Calculated properties

Calculations on a 2D slab of InS in P6$_{3}$/mmc (4-layer stack) with PBE+D3(BJ) yield an electron affinity (EA) of 4.81 eV.
Calculations on a 2D slab of WSSe in P$\bar{3}$m1 (1L nanosheet) with PBE+D3(BJ) (remark: doubtful) yield an electron affinity (EA) of 3.97 eV.
Calculations on AgInTe$_{2}$ (11$\bar{2}$0) in R3m (4.4 Å thick layer) with revPBE yield an electron affinity (EA) of 3.62 eV.
With HSE06, we obtain for a 2D slab of rhombohedral InSe (1L nanosheet) an electron affinity (EA) of 4.06 eV. When InSe (layered, R3m) is measured, the electron affinity is 4.45 eV (few layers).
Calculations on AlAs (110) (22.3 Å thick layer) with PBE yield an electron affinity (EA) of 4.32 eV. When AlAs (F-43m) is measured, the electron affinity is 3.5 eV (approximate value).
Calculations on a (010) slab of baddeleyite (ZrO$_{2}$) (7.8 Å thick layer) with PBEsol yield an electron affinity (EA) of 1.51 eV. As measured, ZrO2 (phase not stated) has an electron affinity of 2.5 eV.
Calculations on a sheet of W2S3Se in Pm (2 layers) with PBE+D3(BJ) (remark: doubtful) yield an electron affinity (EA) of 3.63 eV.
With HSE06@PBE, we obtain for M'-YTaO$_{4}$ (010) in P2/c (16.3 Å thick layer) an electron affinity (EA) of 2.80 eV.
With optB86b-vdW, we obtain for orthorhombic PbCl$_{2}$ (100) (11.3 Å thick layer) an electron affinity (EA) of 3.10 eV.
With PBE, we obtain for a 2D slab of HfZrS$_{2}$Se$_{2}$ an electron affinity (EA) of 5.25 eV.
With HSE06@PBE, we obtain for a 2D slab of 3R-WS$_{2}$ (2-layer stack) (remark: doubtful: the step to a band edge, which was taken from another method's bands, may not hold here) an electron affinity (EA) of 3.52 eV.
With r2SCAN+D3(BJ), we obtain for SnSi$_{2}$ (11$\bar{2}$0) in P3m1 (8.2-Å-thick slab passivated with hydrogen) an electron affinity (EA) of 3.36 eV.
With PBEsol, we obtain for In$_{2}$GaAlAs$_{4}$ (010) in Cm (10.4 Å thick layer) an electron affinity (EA) of 4.25 eV.
Calculations on the (110) surface of CaF2 in Fm-3m (9.4 Å film) with PBE yield an electron affinity (EA) of 0.84 eV.
Calculations on Hf$_{2}$ZrTiO$_{8}$ (010) in Cmm2 (10.2 Å thick layer) with PBE yield an electron affinity (EA) of 5.35 eV.
With PBE+D3(BJ), we obtain for a 2D slab of CdCl$_{2}$ in R$\bar{3}$m (2-layer stack) an electron affinity (EA) of 4.23 eV.
Calculations on the (10-10) surface of wurtzite MgO in P63mc (11.4 Å film) with MS2 yield an electron affinity (EA) of 2.35 eV. Experiment gives MgO (rocksalt, Fm-3m) an electron affinity of 0.85 eV (300 K).
Calculations on In$_{5}$P$_{3}$Sb$_{2}$ (100) in I$\bar{4}$m2 (6.5 Å thick layer) with r²SCAN yield an electron affinity (EA) of 4.55 eV.
With PBEsol, we obtain for CaBe$_{2}$CS (11$\bar{2}$0) in P3m1 (3.4 Å thick layer) an electron affinity (EA) of 1.73 eV.
With PBE0@PBE, we obtain for Mg$_{3}$ZnO$_{4}$ (11$\bar{2}$0) in P3m1 (4.8 Å thick layer) an electron affinity (EA) of 2.30 eV.
With HSE06@PBE, we obtain for a 2D slab of In$_{2}$SeS in R3m (4-layer stack) (remark: doubtful) an electron affinity (EA) of 4.31 eV.
Calculations on the (101) surface of HfO2 in P42/nmc (11.9 Å film) with HSE06 yield an electron affinity (EA) of 2.01 eV. When HfO2 (phase not stated) is measured, the electron affinity is 2.7 eV.
Calculations on HfTiO$_{4}$ (100) in C2 (4.9 Å thick layer) with HSEsol yield an electron affinity (EA) of 3.67 eV.
With PBEsol, we obtain for InAl$_{4}$Sb$_{5}$ (11$\bar{2}$0) in R3m (8.8 Å thick layer) an electron affinity (EA) of 4.17 eV.
With PBE, we obtain for the (11-20) surface of In3PAsSb in P3m1 (8.7 Å film) an electron affinity (EA) of 3.71 eV.
Calculations on GeSi$_{2}$ (11$\bar{2}$0) in P3m1 (7.8-Å-thick slab passivated with hydrogen) with HSE06@PBE yield an electron affinity (EA) of 3.17 eV.
With LDA, we obtain for a sheet of ZrAsBr in P3m1 (3 layers) (remark: doubtful) an electron affinity (EA) of 3.99 eV.
Calculations on GaAlPSb (11$\bar{2}$0) in P3m1 (8.2 Å thick layer) with LDA yield an electron affinity (EA) of 4.10 eV.
With vdW-DF-cx, we obtain for the (100) surface of BaCuGaP2 in I-4m2 (7.9 Å film) an electron affinity (EA) of 3.51 eV.
With PBE, we obtain for CdZnO$_{2}$ (11$\bar{2}$0) in P3m1 (3.4 Å thick layer) an electron affinity (EA) of 4.41 eV.
With HSEsol, we obtain for a slab model of the (100) surface of TiO$_{2}$ (approx. thickness 12 Å, Se instead of the outermost O) an electron affinity (EA) of 4.96 eV.
With r2SCAN+rVV10, we obtain for a 2D slab of ZrSnS$_{4}$ in P2/m (1L nanosheet) an electron affinity (EA) of 6.28 eV.